| crystal | space group | case | theory | result | experiment |
|---|---|---|---|---|---|
| PtMoSeTe3 | P3m1 | - | rev-vdW-DF2 | formation enthalpy -0.20 eV atom⁻¹ | - |
| NiFe | R-3m | -1% uniaxial strain along [0001] | EAM (force field) | volume 11.2 Å³/atom | unstrained NiFe (P4/mmm): volume 11.49 Å³/atom (diffraction) |